DFT results

When Li<sub>2</sub>CO<sub>3</sub> (#8) is calculated with r2SCAN+rVV10, the volume is 9.2 Å³ per atom. Experimentally, Li2CO3 (C2/c) has a volume of 9.73 Å³/atom (diffraction).

We ran DFT-r2SCAN on SrCaZn<sub>2</sub>Si<sub>2</sub> (#164) (no spin) and found that its volume is 22.4 Å³ per atom.